LiSO<sub>3</sub>F (P6<sub>3</sub>, no. 173); r²SCAN; V/N: 18.2 A^3/atom; vs lab value: LiSO3F (C2/m): volume 13.50 Å³/atom (diffraction)
EuIBr (P3m1); r²SCAN+rVV10; E<sub>f</sub>: -2.05 eV/atom
CsTiO<sub>2</sub> (I-4, no. 82); r²SCAN+U; E<sub>f</sub>: -2.52 eV/atom
PdAs3 (Im-3); r²SCAN; total magnetic moment per atom: 0.00 μ_B/atom
Li2Fe2MoO5 (P-1); r²SCAN+U; calculated E<sub>g</sub>: 0.82 eV
MgMnO<sub>3</sub> (Pnma, no. 62); GGA-PBE; D<sub>calc</sub>: 4.54 g/cm^3; energy relative to competing phases: 60 meV per atom; E<sub>coh</sub>: 5.03 eV/atom
Ba<sub>2</sub>NiUO<sub>6</sub> (Fm-3m, no. 225); r²SCAN+U; V/N: 14.6 A^3/atom
Cs<sub>4</sub>FeSe<sub>2</sub>I<sub>2</sub> (Immm, no. 71); r²SCAN+rVV10; D<sub>calc</sub>: 4.39 g/cm^3; energy relative to competing phases: 45 meV per atom; E<sub>coh</sub>: 3.18 eV/atom